Computed values

HSE06 gives Ca16AgSi7O32 [Cm] a calculated band gap of 2.1 eV.

HSE06 with spin-orbit coupling where it matters, averaged at 300 K, over all directions predicts that InGaSe3 [P6_1] has a mean hole mass in HSE06 of 2.29 mₑ.

a Pourbaix diagram (r2SCAN, with tabulated energies of ions and oxides) predicts that D03 Fe3Co [Fm-3m] (pH: 0) has a driving force to decompose in water at pH 0 and 0.3 V of 1.69 eV per atom, a share of its atoms other than O and H that dissolve or leave as gas at pH 0 and 0.3 V of 100 % and a volume of the solids with oxygen that it turns into at pH 0 and 0.3 V, over its own of 0.0.

an estimate of Ce³⁺'s light (PBEsol ΔSCF and a learned potential's force constants, scaled to measurement) predicts that Ca2SeCl2 [P-3m1] has an estimated energy of Ce³⁺'s 5d-4f emission of 3.07 eV.

r2SCAN predicts that Zr3Mn4Ge4 [Immm] has a largest atomic moment of 3.29 μB, a magnetisation of 0.00 T, a size of the spin polarisation at Fermi level of 0.00 % and a lead of parallel spins over the best other order of -79 meV per magnetic atom.

HSE06 predicts that Sr2Sb2O5 [P2_1/m] has a volume of 19 Å³ per atom.

r2SCAN predicts that a Fe8Ni(110) slab [I4/mmm] has an adsorption energy of whole H2O in r2SCAN of -0.50 eV.

r2SCAN predicts that Mn2Ni [Immm] has a mean energy of a set of vacancies of 1.32 eV.

r2SCAN predicts that Rb3Mo15Se17 [P6_3/m] has a formation energy of -0.8 eV per atom.

HSE06 predicts that ZrOTe [P4/nmm] (element: Li) has a mean binding energy of Li in the voids of 0.71 eV, a mean voltage on filling with Li of 0.71 V, a swelling on filling with Li of 5.6 % and a calculated band gap once filled with Li of 0.00 eV.

r2SCAN gives Y2Ti2O5S2 (YTOS) [I4/mmm] a volume of 15 Å³ per atom.

r2SCAN gives Ba4In2Te2Se5 [P4/mbm] an electronic permittivity by r2SCAN of 6.29.

the study of a defect (r2SCAN, along one configuration coordinate) gives As on Se's site in Al4C2SeS [I-4] a width of the defect's emission band at half its height, at 300 K of 0.32 eV and a defect's Huang-Rhys factor of 4.5.

r2SCAN predicts that KBaGdMo3O12 [C2] has a bulk modulus of 60 GPa.

G0W0 from r2SCAN (with r2SCAN's spin-orbit coupling added) gives Sn2SeS [Pmc21] a calculated least direct gap by G0W0 with spin-orbit coupling of 1.54 eV and a calculated excess of the least direct gap over the band gap by G0W0 with spin-orbit coupling of 0.45 eV.

r2SCAN+rVV10 gives orthorhombic bismuth chromite a net magnetic moment of 0.0 μB per atom. Experimentally, BiCrO3 (C2/c) has a saturation moment per atom of 0.01 μB (in a saturating field, approximate weak net moment of antiferromagnet, below 120 K).

r2SCAN gives Zr8O2N3 [C2/m] a shear modulus of 109 GPa and a Young's modulus of 273 GPa.

r2SCAN predicts that TiTa8 [I4/mmm] has a shear modulus of 52 GPa and a Young's modulus of 143 GPa.

r2SCAN predicts that SrAg5 [P6/mmm] has a shear modulus of 24 GPa and a Young's modulus of 64 GPa.

HSE06 gives thallium(I) nitrate-III [Pnma] a calculated least direct gap of 4.59 eV.

r2SCAN+rVV10, from the elastic constants gives BiScO3 [R3c] a longitudinal sound speed of a polycrystal of 4.71 km/s, a shear sound speed of a polycrystal of 2.48 km/s and a Debye temperature from the elastic constants of 341 K.

r2SCAN predicts that a L21 ScNi2Ga(110) slab (remark: on (110), N next to Sc, H to Ni and Sc) has a barrier to splitting adsorbed NH3 in r2SCAN of 0.95 eV, an energy of NH3's fragments side by side in r2SCAN of -2.05 eV and a transition-state energy for splitting NH3 in r2SCAN of -0.147 eV.

r2SCAN predicts that Cs2S2O6 (cesium dithionate) [P6_3mc] has a volume of 20 Å³ per atom. Experimentally, it has a volume of 20.19 Å³/atom (diffraction).

r2SCAN predicts that Cu2SnSe2S [Cc] has a net magnetic moment of 0.0 μB per atom.